Simulation summary

PBEsol run on Ag2NiAl3 (space group P4/mmm), on the lattice of Rh2NiAl3 finished: ρλ figure of merit for c-axis transport = 14.54 10⁻¹⁶ Ω m²
mBJ run on Ga2InAl2As5 (space group Cm, monoclinic) finished: m_e* = 0.11 m_0
TM run on Ga2AgAu2Sc (space group P-3m1, trigonal) finished: density of states within about 0.2 eV of the Fermi energy = 0.484 states/eV per atom
r²SCAN run on Sn3Co2Mn (space group Cmmm, orthorhombic), +2% biaxial strain in the (100) plane (remark: doubtful: the cells may be in different spin or electronic states, so their differences needn't come from the stated change) finished: lowest optical-branch frequency at the BZ center (negative for an imaginary mode) = 87.49 cm^-1
PBEsol run on InGeTe2 (space group R-3m, rhombohedral), +1% uniaxial strain along [1-100], other dimensions held (remark: without LO-TO splitting) finished: highest optical phonon frequency at Γ = 145 cm^-1
PBEsol run on Al3PSb2 (space group P3m1, trigonal), on the lattice of Ga3PSb2 (remark: without LO-TO splitting) finished: highest optical phonon frequency at Γ = 426 cm^-1
vdW-DF3-opt2 run on AlGeTe3 (space group P-31m, trigonal) finished: cell volume per atom = 30 Å³/atom
HSE06 run on Au3PdHf2 (space group P4mm, tetragonal) finished: computed energy gap = 0.0 eV
PBEsol run on RbF2 (space group I4/mmm, tetragonal), +3% uniaxial strain along [100], other dimensions held finished: lowest optical-branch frequency at the BZ center (negative for an imaginary mode) = 76.51 cm^-1
PET-OMAD-S (machine-learned potential) run on In3P2As (space group C2/m, monoclinic) finished: bulk modulus = 54 GPa
PBEsol run on PdP2 (palladium diphosphide) (space group C2/c, monoclinic), -2.4% uniaxial strain along [001] finished: cell volume per atom = 16 Å³/atom
AM05 run on SrAs2SeS3 (space group P1, triclinic) (remark: doubtful: it includes the strain energy of another functional's geometry) finished: E_f = -0.6 eV/atom
HSE06 run on Zn2BeHgS2Se2 (space group P2, monoclinic), +4.5% shear strain between [001] and [010] finished: computed energy gap = 2.1 eV
MACE-MPA-0 (machine-learned potential) run on GaAgGe5 (space group P4/mmm, tetragonal) finished: E_f = 0.3 eV/atom
HSE06 run on ZrGeO4 (zirconium orthogermanate) (space group Cmmm, orthorhombic), -3% biaxial strain in the (001) plane finished: computed energy gap = 3.2 eV
RS-DDH run on thorianite (thorium oxide), -2.25% uniaxial strain along [111], other dimensions held finished: computed energy gap = 6.6 eV [observed: unstrained ThO2 (fluorite (cubic), Fm-3m): band gap = 5.4 eV (single crystal, spectroscopic ellipsometry)]